Relaxed structures from a DFT study of Mo on Al's site in AlF3 (R-3c)

They can include metastable forms and reference structures, such as a clean host or a free molecule. Learned potentials proposed many of the starting structures, and made any amorphous part.

A periodic cell (Al15F48Mo, charge -2, net moment 1 μB), relaxed in HSE06 with forces of up to 0.26 eV/Å left:
64
Lattice="-4.884 -8.4593 0 -9.768 0 0 -4.884 -2.8198 -8.323" pbc="T T T"
Al -7.34 -7.032 -8.297
Mo -5.192 -2.833 -8.14
F -11.849 -10.464 -7.316
F -14.332 -9.842 -7.31
F -16.106 -8.108 -7.256
F -11.175 -8.046 -7.302
F -13.644 -7.393 -7.272
F -11.735 -5.677 -7.257
F -6.903 -5.655 -7.313
F -8.664 -3.838 -7.337
F -11.152 -3.212 -7.274
F -8.774 -7.3 -7.246
F -13.571 -4.114 -7.249
F -9.197 -9.705 -7.101
Al -6.9 -3.811 -6.652
Al -14.669 -8.459 -6.252
Al -9.776 -8.379 -6.194
Al -12.201 -4.25 -6.227
F -12.664 -2.773 -5.263
F -15.692 -9.507 -5.21
F -13.251 -8.859 -5.236
F -15.035 -7.069 -5.199
F -10.309 -7.027 -5.183
F -8.417 -5.358 -5.182
F -5.843 -4.578 -5.236
F -10.815 -4.529 -5.154
F -7.635 -2.881 -5.168
F -10.757 -9.468 -5.137
F -8.347 -8.682 -5.085
F -13.171 -5.315 -5.121
Al -7.345 -9.857 -4.173
Al -9.76 -5.631 -4.189
Al -4.916 -5.623 -4.186
Al -7.33 -1.443 -4.192
F -11.224 -2.569 -3.254
F -11.837 -8.447 -3.195
F -6.417 -5.942 -3.246
F -8.768 -1.816 -3.167
F -6.907 -8.473 -3.109
F -13.691 -6.675 -3.093
F -8.828 -6.749 -3.118
F -11.221 -5.993 -3.099
F -9.349 -4.267 -3.09
F -4.503 -4.23 -3.11
F -6.308 -2.44 -3.088
F -3.868 -1.776 -3.122
Al -12.247 -7.09 -2.059
Al -7.375 -6.995 -2.134
Al -9.817 -2.866 -2.117
Al -4.891 -2.824 -2.08
F -5.935 -7.112 -1.206
F -10.425 -1.55 -1.229
F -13.111 -8.242 -1.107
F -8.376 -8.092 -1.117
F -10.764 -7.423 -1.063
F -7.839 -5.566 -1.086
F -10.811 -3.987 -1.084
F -5.934 -3.874 -1.066
F -3.469 -3.194 -1.068
F -12.648 -5.67 -0.987
F -8.384 -3.138 -1.017
F -5.277 -1.427 -1.034
Al -7.347 -4.216 -0.005
Al -4.85 -0.007 -0.002

A periodic cell (Al15F48Mo, charge -2, net moment 3 μB), relaxed in DD-RSH-CAM:
64
Lattice="-4.884 -8.4593 0 -9.768 0 0 -4.884 -2.8198 -8.323" pbc="T T T"
Mo -5.488 -2.936 -7.856
F -11.916 -10.163 -7.598
F -14.428 -9.889 -7.276
F -15.99 -8.039 -7.32
F -11.046 -7.904 -7.312
F -13.536 -7.551 -7.277
F -7.057 -5.754 -7.265
F -11.855 -5.69 -7.25
F -13.52 -3.995 -7.31
F -8.715 -3.803 -7.329
F -11.116 -3.301 -7.33
F -8.662 -7.528 -7.249
F -9.378 -9.84 -6.98
Al -14.645 -8.479 -6.262
Al -12.2 -4.236 -6.278
Al -7.188 -4.149 -6.332
Al -9.783 -8.406 -6.184
F -14.903 -7.047 -5.257
F -12.522 -2.778 -5.274
F -15.77 -9.385 -5.235
F -10.889 -9.326 -5.151
F -13.347 -8.937 -5.164
F -10.08 -6.968 -5.216
F -8.39 -5.131 -5.234
F -10.835 -4.614 -5.194
F -8.435 -8.806 -5.068
F -13.231 -5.178 -5.147
F -5.929 -4.691 -5.134
F -7.656 -2.821 -5.117
Al -7.339 -9.865 -4.183
Al -14.639 -5.653 -4.167
Al -9.741 -5.58 -4.179
Al -7.352 -1.41 -4.146
F -6.341 -6.053 -3.296
F -11.878 -8.44 -3.178
F -13.569 -6.603 -3.155
F -8.698 -6.576 -3.165
F -11.126 -2.424 -3.237
F -7.043 -8.485 -3.148
F -11.128 -6.066 -3.128
F -4.594 -4.257 -3.076
F -9.443 -4.201 -3.114
F -6.232 -2.354 -3.13
F -3.786 -1.921 -3.131
F -8.694 -1.84 -3.039
Al -12.22 -7.089 -2.066
Al -7.301 -7.013 -2.131
Al -9.821 -2.817 -2.06
Al -4.885 -2.826 -2.086
F -5.822 -7.295 -1.412
F -8.429 -8.01 -1.169
F -13.14 -8.088 -1.108
F -10.769 -7.46 -1.076
F -7.645 -5.565 -1.128
F -10.882 -3.903 -1.115
F -6.002 -3.732 -1.072
F -10.412 -1.561 -1.068
F -5.163 -1.401 -1.086
F -12.539 -5.658 -1.043
F -8.465 -3.255 -0.976
F -3.546 -3.296 -1.025
Al -9.724 -8.449 -0.034
Al -12.22 -4.273 -0.006
Al -7.324 -4.242 -0.007

A periodic cell (Al15F48Mo, charge -3), relaxed in DD-RSH-CAM with forces of up to 0.13 eV/Å left:
64
Lattice="-4.884 -8.4593 0 -9.768 0 0 -4.884 -2.8198 -8.323" pbc="T T T"
F -11.151 -3.29 -7.355
F -14.363 -9.902 -7.271
F -15.958 -7.999 -7.288
F -11.084 -8.044 -7.346
F -13.517 -7.554 -7.273
F -8.618 -7.486 -7.26
F -11.829 -5.715 -7.252
F -9.279 -9.829 -7.208
F -7.024 -5.664 -7.238
F -8.788 -3.837 -7.218
F -13.595 -3.986 -6.978
F -6.49 -3.084 -7.034
Al -14.609 -8.476 -6.257
Al -9.717 -8.519 -6.268
Al -12.158 -4.283 -6.222
Al -7.336 -4.252 -6.208
F -13.25 -8.961 -5.255
F -10.738 -4.714 -5.293
F -5.866 -4.697 -5.252
F -10.853 -9.465 -5.236
F -15.708 -9.389 -5.237
F -14.861 -7.066 -5.219
F -10.052 -7.094 -5.236
F -8.328 -5.333 -5.233
F -12.372 -2.85 -5.161
F -8.387 -8.936 -5.125
F -13.13 -5.278 -5.041
F -7.677 -2.941 -5.039
Al -14.623 -5.655 -4.167
Al -9.726 -5.655 -4.172
Al -7.32 -1.451 -4.147
Al -12.133 -1.432 -4.125
F -6.366 -6.015 -3.326
F -11.825 -8.422 -3.235
F -7.021 -8.416 -3.206
F -8.75 -6.732 -3.15
F -11.165 -6.095 -3.207
F -9.385 -4.351 -3.209
F -11.017 -2.344 -3.172
F -13.609 -6.615 -3.072
F -4.59 -4.249 -3.122
F -6.165 -2.346 -3.122
F -3.743 -1.921 -3.116
F -8.625 -1.822 -3.143
Al -12.144 -7.057 -2.111
Al -7.333 -7.024 -2.145
Al -4.837 -2.834 -2.081
Al -9.93 -2.214 -1.637
F -5.887 -7.156 -1.338
F -12.975 -8.049 -1.073
F -10.683 -7.46 -1.121
F -12.399 -5.629 -1.057
F -7.674 -5.614 -1.109
F -5.912 -3.792 -1.062
F -5.117 -1.413 -1.066
F -8.365 -7.937 -1.001
F -10.816 -3.755 -1.029
F -3.541 -3.355 -1.032
F -8.322 -3.324 -1.04
F -1.885 -1.352 -1.028
Mo -9.913 -0.294 -0.232
Al -12.146 -4.202 -0.015
Al -7.31 -4.241 -0.048
Al -4.84 -0.016 -0.018

A periodic cell (Al15F48Mo, charge -3), relaxed in DD-RSH-CAM with forces of up to 0.23 eV/Å left:
64
Lattice="-4.884 -8.4593 0 -9.768 0 0 -4.884 -2.8198 -8.323" pbc="T T T"
Al -17.097 -7.107 -8.308
F -11.071 -8.062 -7.357
F -11.126 -3.33 -7.392
F -14.409 -9.914 -7.274
F -13.516 -7.575 -7.284
F -7.042 -5.667 -7.287
F -15.968 -7.988 -7.25
F -8.639 -7.443 -7.18
F -8.751 -3.814 -7.201
F -9.201 -9.763 -7.134
F -11.703 -5.77 -7.125
F -13.516 -4.109 -7.075
F -6.418 -3.146 -7.138
Al -14.593 -8.485 -6.259
Al -9.74 -8.46 -6.221
Al -12.097 -4.299 -6.214
Al -7.305 -4.257 -6.225
F -10.811 -9.487 -5.255
F -13.186 -8.96 -5.349
F -8.3 -5.338 -5.252
F -5.843 -4.738 -5.295
F -12.396 -2.796 -5.276
F -15.707 -9.356 -5.214
F -14.801 -7.071 -5.213
F -10.09 -7.039 -5.195
F -10.697 -4.621 -5.22
F -8.386 -8.834 -5.083
F -7.6 -2.928 -5.084
F -13.098 -5.233 -5.02
Al -14.593 -5.666 -4.176
Al -12.177 -1.412 -4.169
Al -7.305 -1.416 -4.164
Al -9.673 -5.609 -4.136
F -11.706 -8.328 -3.359
F -6.313 -6.082 -3.314
F -9.243 -4.334 -3.191
F -4.658 -4.25 -3.171
F -11.102 -2.368 -3.214
F -3.814 -1.979 -3.242
F -8.63 -1.605 -3.216
F -7.019 -8.455 -3.126
F -8.716 -6.742 -3.14
F -13.561 -6.592 -3.055
F -11.116 -5.993 -3.138
F -6.19 -2.308 -3.102
Al -12.073 -7.08 -2.151
Al -7.304 -7 -2.114
Al -4.85 -2.851 -2.097
Al -10.599 -2.022 -1.489
F -12.887 -8.236 -1.244
F -10.631 -7.506 -1.157
F -5.876 -7.164 -1.225
F -2.481 -1.692 -1.199
F -7.655 -5.556 -1.139
F -5.966 -3.759 -1.083
F -3.664 -3.642 -1.067
F -5.048 -1.435 -1.066
F -10.94 -3.767 -1.038
F -8.298 -7.899 -0.938
F -12.388 -5.795 -0.944
F -8.309 -3.154 -0.813
Mo -9.711 -0.182 -0.153
Al -7.312 -4.198 -0.024
Al -4.803 -0.033 -0.027

A periodic cell (Al15F48Mo, charge -2, net moment 1 μB), relaxed in DD-RSH-CAM with forces of up to 0.19 eV/Å left:
64
Lattice="-4.884 -8.4593 0 -9.768 0 0 -4.884 -2.8198 -8.323" pbc="T T T"
Al -7.34 -7.026 -8.298
Mo -5.193 -2.823 -8.14
F -7.028 -5.607 -7.361
F -11.841 -10.486 -7.284
F -14.44 -9.857 -7.308
F -16.024 -7.98 -7.261
F -11.107 -7.998 -7.332
F -13.569 -7.52 -7.275
F -8.639 -3.757 -7.322
F -11.093 -3.323 -7.284
F -8.701 -7.392 -7.22
F -11.84 -5.708 -7.223
F -13.513 -4.022 -7.232
F -9.27 -9.728 -7.051
Al -6.917 -3.8 -6.649
Al -14.661 -8.468 -6.254
Al -9.775 -8.379 -6.186
Al -12.188 -4.255 -6.217
F -5.897 -4.686 -5.284
F -12.552 -2.763 -5.272
F -15.76 -9.394 -5.22
F -13.316 -8.989 -5.238
F -14.889 -7.075 -5.203
F -10.223 -7.017 -5.194
F -8.465 -5.275 -5.153
F -10.83 -9.369 -5.144
F -8.414 -8.759 -5.054
F -13.219 -5.208 -5.105
F -10.863 -4.607 -5.134
F -7.515 -2.888 -5.147
Al -7.343 -9.859 -4.174
Al -9.771 -5.633 -4.176
Al -4.926 -5.621 -4.199
Al -7.329 -1.44 -4.189
F -6.382 -6.046 -3.281
F -11.15 -2.481 -3.274
F -11.959 -8.43 -3.217
F -8.694 -1.923 -3.157
F -7.016 -8.489 -3.097
F -8.793 -6.686 -3.123
F -13.648 -6.559 -3.078
F -11.181 -6.07 -3.099
F -9.448 -4.286 -3.067
F -4.659 -4.221 -3.127
F -6.247 -2.312 -3.08
F -3.801 -1.891 -3.122
Al -12.247 -7.081 -2.068
Al -7.381 -6.998 -2.146
Al -9.81 -2.869 -2.119
Al -4.894 -2.824 -2.084
F -10.306 -1.522 -1.255
F -5.98 -7.2 -1.231
F -13.155 -8.165 -1.13
F -8.417 -7.987 -1.09
F -10.808 -7.528 -1.079
F -7.734 -5.551 -1.119
F -10.877 -3.888 -1.099
F -5.999 -3.757 -1.062
F -3.542 -3.323 -1.077
F -12.531 -5.685 -0.963
F -8.445 -3.223 -0.988
F -5.14 -1.427 -1.037
Al -7.34 -4.228 -0.004
Al -4.849 -0.007 -0.005

A periodic cell (Al15F48Mo, charge -3), relaxed in HSE06:
64
Lattice="-4.884 -8.4593 0 -9.768 0 0 -4.884 -2.8198 -8.323" pbc="T T T"
Al -17.09 -7.117 -8.309
F -11.165 -3.223 -7.356
F -14.259 -9.912 -7.258
F -11.156 -8.123 -7.326
F -13.613 -7.421 -7.298
F -6.933 -5.696 -7.256
F -9.126 -9.737 -7.156
F -16.037 -8.119 -7.249
F -8.71 -7.345 -7.196
F -11.603 -5.737 -7.178
F -8.795 -3.917 -7.226
F -6.467 -3.077 -7.175
F -13.55 -4.2 -7.097
Al -14.591 -8.478 -6.258
Al -9.746 -8.454 -6.224
Al -12.102 -4.299 -6.217
Al -7.305 -4.257 -6.241
F -13.111 -8.812 -5.351
F -5.806 -4.636 -5.285
F -10.759 -9.568 -5.237
F -15.64 -9.477 -5.219
F -14.956 -7.077 -5.204
F -10.171 -7.032 -5.184
F -8.268 -5.389 -5.243
F -10.672 -4.544 -5.203
F -12.525 -2.818 -5.25
F -8.326 -8.754 -5.095
F -13.06 -5.362 -5.061
F -7.714 -2.904 -5.124
Al -14.597 -5.67 -4.181
Al -12.169 -1.413 -4.16
Al -7.322 -1.413 -4.168
Al -9.676 -5.598 -4.115
F -11.615 -8.359 -3.318
F -6.349 -5.965 -3.276
F -8.713 -1.529 -3.252
F -9.172 -4.329 -3.155
F -4.509 -4.234 -3.211
F -11.133 -2.462 -3.213
F -3.872 -1.85 -3.209
F -6.908 -8.429 -3.143
F -8.752 -6.808 -3.138
F -13.609 -6.694 -3.064
F -11.165 -5.931 -3.117
F -6.273 -2.424 -3.109
Al -12.087 -7.095 -2.134
Al -7.301 -6.991 -2.104
Al -4.868 -2.86 -2.109
Al -10.507 -2.048 -1.487
F -12.825 -8.332 -1.211
F -5.848 -7.097 -1.192
F -2.414 -1.668 -1.166
F -10.608 -7.411 -1.119
F -7.774 -5.573 -1.104
F -5.914 -3.912 -1.114
F -3.626 -3.586 -1.083
F -5.16 -1.442 -1.061
F -8.281 -7.962 -0.956
F -10.861 -3.857 -1.025
F -12.507 -5.812 -0.943
F -8.211 -3.059 -0.913
Mo -9.705 -0.19 -0.167
Al -7.324 -4.184 -0.043
Al -4.81 -0.029 -0.018

A periodic cell (Al15F48Mo, charge -2, net moment 3 μB), relaxed in HSE06 with forces of up to 0.16 eV/Å left:
64
Lattice="-4.884 -8.4593 0 -9.768 0 0 -4.884 -2.8198 -8.323" pbc="T T T"
Mo -5.484 -2.943 -7.855
F -11.935 -10.191 -7.586
F -14.341 -9.874 -7.282
F -16.089 -8.168 -7.3
F -11.137 -7.958 -7.266
F -13.628 -7.42 -7.287
F -8.749 -7.405 -7.273
F -11.73 -5.658 -7.279
F -13.548 -4.1 -7.333
F -8.761 -3.89 -7.339
F -11.173 -3.186 -7.316
F -6.921 -5.79 -7.239
F -9.304 -9.82 -7.047
Al -14.662 -8.471 -6.259
Al -12.196 -4.233 -6.277
Al -7.18 -4.146 -6.346
Al -9.783 -8.406 -6.195
F -12.639 -2.787 -5.265
F -15.69 -9.508 -5.212
F -13.271 -8.818 -5.188
F -15.039 -7.048 -5.243
F -10.18 -6.98 -5.198
F -13.171 -5.286 -5.161
F -8.337 -5.215 -5.238
F -10.781 -4.526 -5.192
F -10.808 -9.445 -5.145
F -8.356 -8.718 -5.107
F -5.849 -4.571 -5.118
F -7.766 -2.812 -5.144
Al -7.339 -9.866 -4.18
Al -14.635 -5.651 -4.16
Al -9.734 -5.583 -4.175
Al -7.355 -1.411 -4.153
F -6.391 -5.947 -3.276
F -11.768 -8.446 -3.18
F -13.613 -6.706 -3.169
F -8.736 -6.666 -3.159
F -11.206 -2.534 -3.215
F -6.918 -8.485 -3.144
F -11.175 -5.982 -3.12
F -4.455 -4.255 -3.074
F -9.335 -4.199 -3.113
F -6.309 -2.467 -3.121
F -3.865 -1.801 -3.14
F -8.776 -1.736 -3.068
Al -12.224 -7.096 -2.06
Al -7.287 -7.01 -2.11
Al -9.824 -2.818 -2.063
Al -4.886 -2.826 -2.085
F -5.77 -7.175 -1.373
F -8.385 -8.115 -1.182
F -13.091 -8.178 -1.098
F -10.723 -7.365 -1.074
F -12.654 -5.652 -1.052
F -7.771 -5.566 -1.106
F -10.804 -3.995 -1.088
F -5.931 -3.857 -1.073
F -10.507 -1.574 -1.067
F -5.294 -1.406 -1.08
F -3.469 -3.179 -1.033
F -8.395 -3.143 -1.002
Al -9.733 -8.451 -0.034
Al -12.223 -4.275 -0.007
Al -7.332 -4.221 -0.008

A periodic cell (Al15F48Mo, charge -2, net moment 3 μB), relaxed in DD-RSH-CAM with forces of up to 0.21 eV/Å left:
64
Lattice="-4.884 -8.4593 0 -9.768 0 0 -4.884 -2.8198 -8.323" pbc="T T T"
Al -12.22 -7.043 -8.311
F -11.913 -10.228 -8.171
Mo -5.399 -2.94 -7.946
F -8.673 -3.781 -7.371
F -14.38 -9.886 -7.269
F -16.027 -8.063 -7.297
F -11.115 -7.955 -7.265
F -13.578 -7.53 -7.287
F -8.698 -7.502 -7.253
F -7.033 -5.742 -7.269
F -13.494 -3.972 -7.266
F -11.087 -3.305 -7.259
F -11.855 -5.694 -7.214
F -9.426 -9.827 -6.996
Al -7.157 -4.125 -6.354
Al -14.661 -8.477 -6.249
Al -9.785 -8.395 -6.166
Al -12.185 -4.241 -6.217
F -8.39 -5.102 -5.251
F -15.755 -9.4 -5.207
F -13.329 -8.911 -5.17
F -14.923 -7.045 -5.248
F -10.074 -6.97 -5.2
F -5.913 -4.668 -5.157
F -12.529 -2.772 -5.242
F -7.649 -2.784 -5.154
F -10.883 -9.338 -5.138
F -8.421 -8.81 -5.077
F -13.251 -5.171 -5.132
F -10.836 -4.632 -5.13
Al -7.341 -9.858 -4.147
Al -4.902 -5.655 -4.141
Al -9.692 -5.598 -4.144
Al -7.357 -1.403 -4.13
F -6.371 -6.021 -3.291
F -11.866 -8.446 -3.158
F -13.527 -6.589 -3.183
F -8.644 -6.576 -3.16
F -11.145 -2.464 -3.223
F -7.034 -8.51 -3.09
F -11.086 -6.085 -3.079
F -4.603 -4.251 -3.061
F -9.411 -4.205 -3.093
F -6.264 -2.377 -3.113
F -3.818 -1.907 -3.117
F -8.717 -1.833 -3.056
Al -12.23 -7.084 -2.055
Al -9.822 -2.834 -2.064
Al -4.902 -2.827 -2.067
Al -7.245 -7.05 -1.971
F -5.614 -7.281 -1.594
F -8.6 -8.065 -1.315
F -13.131 -8.121 -1.101
F -7.66 -5.51 -1.149
F -10.867 -3.919 -1.091
F -10.431 -1.572 -1.091
F -10.839 -7.44 -0.988
F -12.576 -5.65 -1.034
F -5.984 -3.753 -1.025
F -3.535 -3.272 -1.022
F -8.457 -3.206 -0.959
F -5.242 -1.431 -1.046
Al -9.752 -8.455 -0.036
Al -12.229 -4.269 0
